Simulation summary

Ge8Si7C (R3m) by PET-OMat-S (machine-learned potential) => mean atomic volume 20.8 Å³/atom
rhombohedral Au2GaY4Zn (R-3m, rhombohedral) by DFT-r2SCAN => mean atomic volume 23.1 Å³/atom
triclinic CoNiRu2Si4Sr4 (P1, triclinic) by DFT-PBEsol => mean atomic volume 22.9 Å³/atom
triclinic CuMnO2 (P-1, triclinic), under uniaxial strain of -1% in the [100] direction by DFT-r2SCAN => mean atomic volume 11.4 Å³/atom; vs expt.: unstrained CuMnO2 (C2/m): volume = 11.38 Å³/atom (diffraction)
hexagonal CHBr3 (P63, hexagonal), under an applied pressure of 3 GPa by optPBE-vdW => mean atomic volume 20.8 Å³/atom
orthorhombic SbZr5 (Cmmm, orthorhombic) by DFT-PBEsol => mean atomic volume 21.8 Å³/atom
tetragonal BaO9Sr2Ti3 (P4/mmm, tetragonal), +0.5% (100) biaxial strain by PET-OMAD-S (machine-learned potential) => mean atomic volume 12.1 Å³/atom
Co4Ni3Ir (P2/m) by DFT-PBEsol => mean atomic volume 11.0 Å³/atom
monoclinic Se3V2 (C2/m, monoclinic) by rVV10 => mean atomic volume 20.2 Å³/atom
monoclinic K2O6TiZr (Cm, monoclinic), under uniaxial strain of +1.6% in the [100] direction by DFT-HSE06 => mean atomic volume 13.5 Å³/atom
rhombohedral Mo4S3 (R-3m, rhombohedral) by rev-vdW-DF2 => mean atomic volume 15.8 Å³/atom
rhombohedral AlGa2In4P7 (R3m, rhombohedral), under uniaxial strain of -0.5% in the [1-100] direction by DFT-r2SCAN => mean atomic volume 23.3 Å³/atom
monoclinic molybdenum ditelluride, under an applied pressure of 1 GPa by rev-vdW-DF2 => mean atomic volume 24.9 Å³/atom; vs expt.: MoTe2 (P63/mmc) at ambient pressure: volume = 24.96 Å³/atom (diffraction)
cubic Al2Np (Fd-3m, cubic) by DFT-r2SCAN => mean atomic volume 20.5 Å³/atom
orthorhombic Nb2Se8VW (Pmm2, orthorhombic) by r²SCAN+rVV10 => mean atomic volume 21.6 Å³/atom
AgCdHgBSe4 (I-4), +3% uniaxial strain along [100] by PET-OMAD-S (machine-learned potential) => mean atomic volume 23.4 Å³/atom